Calculations on TiTaSi4 (space group C2/m) with DFT-PBEsol yield an atomic volume of 14.4 Å^3/atom.
With DFT-PBEsol, we obtain for TiMo3CN (space group Imm2) an atomic volume of 12.0 Å^3/atom.
With DFT-PBEsol, we obtain for ordered Zr0.5Ti0.5GeSi (space group F222) an atomic volume of 15.9 Å^3/atom.
Calculations on CdMnO2 (space group Cm) with DFT-PBE yield an atomic volume of 15.2 Å^3/atom.
With rev-vdW-DF2, we obtain for GeSb2Se2Te2 (space group R3m) an atomic volume of 28.5 Å^3/atom.
Calculations on Al3AsPSb (space group C222_1) with DFT-PBEsol yield an atomic volume of 24.0 Å^3/atom.
Calculations on InTaS2Se2 (space group Pm) with PET-OMAD-S+D3(BJ) (machine-learned potential) yield an atomic volume of 21.2 Å^3/atom.
Calculations on ZrHf2TiO8 (space group C222) with DFT-PBE yield an atomic volume of 13.6 Å^3/atom.
With DFT-PBEsol, we obtain for HgInGaSe4 (space group C2) an atomic volume of 26.5 Å^3/atom.
Calculations on TiMoSi4 (space group F222) with DFT-PBE yield an atomic volume of 13.9 Å^3/atom.
Calculations on VCoSi (space group Pnma) with DFT (r2SCAN) yield an atomic volume of 11.8 Å^3/atom. In experiments on it, the volume is 12.23 Å³/atom (293 K, diffraction).
Calculations on EuAlGa3 (space group I4mm) with DFT-PBE yield an atomic volume of 20.9 Å^3/atom.
With MACE-MPA-0+D3(BJ) (machine-learned potential), we obtain for BaSrHf2O6 (space group P4/mmm) an atomic volume of 14.3 Å^3/atom.
Calculations on Hf4NbC3N2 (space group Imm2) with DFT-PBEsol yield an atomic volume of 11.6 Å^3/atom.
With DFT-PBEsol, we obtain for ordered LuAl0.5Ga0.5O3 (space group R3) an atomic volume of 10.5 Å^3/atom.
Calculations on Al2Ga2CO4 (space group Cc) with MACE-MPA-0 (machine-learned potential) yield an atomic volume of 13.2 Å^3/atom.